First-principles data

* Ta2NbMo3 [P4/mmm, tetragonal]: DFT (r2SCAN) density of states within about 0.4 eV of the Fermi level 0.743 states/eV per atom
* Fe2P [I4/mcm, tetragonal]: SCAN+rVV10 density of states within about 0.4 eV of the Fermi level 0.578 states/eV per atom, spin polarisation near the Fermi level -36.64 %, largest spin moment on one atom 1.649 μB; vs lab value: Fe2P (P-62m): ordered moment 2.2 μB (for Fe, the largest, at the site with five P neighbours, by neutron diffraction)
* Sc2Pt9Ga [P4/mmm, tetragonal]: BEEF-vdW density of states within about 0.4 eV of the Fermi level 0.660 states/eV per atom
* FeAg3F7 [Cmmm, orthorhombic]: SCAN+rVV10 density of states within about 0.4 eV of the Fermi level 0.341 states/eV per atom, spin polarisation near the Fermi level 59.54 %, largest spin moment on one atom 4.254 μB
* Cu3IrIn8 [Pm-3m, cubic], under 3 GPa: r²SCAN+SOC (remark: doubtful) density of states within about 0.4 eV of the Fermi level 0.397 states/eV per atom
* Cr6SnSi [P-3, trigonal]: DFT (PBEsol) density of states within about 0.4 eV of the Fermi level 0.817 states/eV per atom, energy relative to the Pm-3 order -16.91 meV/atom
* AuSbAs [P213, cubic], under 1 GPa: PBEsol+SOC density of states within about 0.4 eV of the Fermi level 0.395 states/eV per atom
* Ba5Ga5Sn [P-6m2]: AM05 density of states within about 0.4 eV of the Fermi level 0.400 states/eV per atom
* Ta2V2CrRh [Pm]: r²SCAN+rVV10 density of states within about 0.4 eV of the Fermi level 0.693 states/eV per atom
* Ni2AgCu6Sn3 [Imm2, orthorhombic], under 5 GPa: DFT (r2SCAN) density of states within about 0.4 eV of the Fermi level 0.361 states/eV per atom
* RhSn2 [Cmce, orthorhombic], under uniaxial strain of +1% in the [100] direction: OFR2 (remark: doubtful: the average over energy may be far from the value at the Fermi level itself, and can even change the other way) density of states within about 0.4 eV of the Fermi level 0.379 states/eV per atom
* MoCrW [P-4m2, tetragonal]: rMGGAC density of states within about 0.4 eV of the Fermi level 1.126 states/eV per atom
* ScNb3Co8 [R3m, rhombohedral]: DFT (PBEsol) density of states within about 0.4 eV of the Fermi level 1.387 states/eV per atom
* GaB5N3As3 [Cm]: DFT (PBEsol) density of states within about 0.4 eV of the Fermi level 0.110 states/eV per atom
* Cu5AuAg2In6Sn2 [Fmm2, orthorhombic]: BEEF-vdW (remark: doubtful) density of states within about 0.4 eV of the Fermi level 0.311 states/eV per atom
* ScHf2Fe9 [R-3m, rhombohedral], under uniaxial strain of -1.5% in the [0001] direction: DFT (r2SCAN) density of states within about 0.4 eV of the Fermi level 0.562 states/eV per atom, spin polarisation near the Fermi level -7.02 %, largest spin moment on one atom 2.456 μB